{"formula": "ordered Si0.5Ge0.5", "sg": "P-6m2, #187", "case": "ε_biax = +3.6% in the (0001) plane", "xc": "DFT (PBEsol)", "volume [A^3/atom]": 22.5}
{"formula": "AgInO2", "sg": "P63/mmc, #194", "case": "cell parameters taken from AgGaO2", "xc": "DFT-LDA", "calculated minimum vertical band gap [eV]": 1.716, "experiment": "unstrained AgInO2 (3-layer polytype, R-3m): smallest direct gap = 3.0 eV (powder, diffuse reflectance)"}
{"formula": "rhombohedral Al4C3", "sg": "R-3m", "case": "at 10 GPa", "xc": "r2SCAN meta-GGA", "electron band mass [m_e]": 0.34}
{"formula": "AlB2-type VB2", "sg": "P6/mmm, #191", "xc": "LDA+SOC", "DOS near E_F (about ±0.2 eV) [states/eV per atom]": 0.397, "⟨v_F⟩ [10⁵ m/s]": 4.990}
{"formula": "rock-salt CaO", "sg": "Fm-3m, #225", "xc": "WC", "calculated VBM–CBM gap [eV]": 3.59, "experiment": "band gap = 6.9 eV (direct, optical)"}
{"formula": "NaZn2", "sg": "Fd-3m", "xc": "DFT (PBEsol)", "remark": "without LO-TO splitting", "highest optical phonon frequency at Γ [1/cm]": 201}
{"formula": "zinc-blende BP", "sg": "F-43m", "case": "+1% uniaxial strain along [111], other dimensions held", "xc": "PET-OMAD-S (machine-learned potential)", "strain-induced change in total energy [meV atom⁻¹]": 1.260, "σ_uniaxial (tensile > 0) [GPa]": 3.540}
{"formula": "zinc-blende AlSb", "xc": "DFT (PBEsol)", "electron band mass [m_e]": 0.33, "experiment": "electron mass = 0.39 m_e (300 K)"}
{"formula": "YB6", "sg": "Pm-3m, #221", "xc": "DFT-LDA", "formation enthalpy [eV per atom]": -0.41}
{"formula": "FeSi-type PtGa", "xc": "DFT-LDA", "volume [A^3/atom]": 14.4}
{"formula": "ZrMoNb2N4", "sg": "P-6m2, #187", "xc": "DFT (PBEsol)", "elastic stiffness c33 [GPa]": 615.6, "elastic stiffness c44 [GPa]": 138.5, "Poisson's ratio (Hill)": 0.278, "longitudinal sound speed in the polycrystalline material [km/s]": 8.073, "v_t (polycrystal) [km/s]": 4.477, "θ_D from the mean sound velocity [K]": 676.5}
{"formula": "ordered K2Te0.5Se0.5", "sg": "P4/mmm, #123", "xc": "DFT (PBEsol)", "v_t (polycrystal) [km/s]": 1.760, "θ_D from the mean sound velocity [K]": 170.3}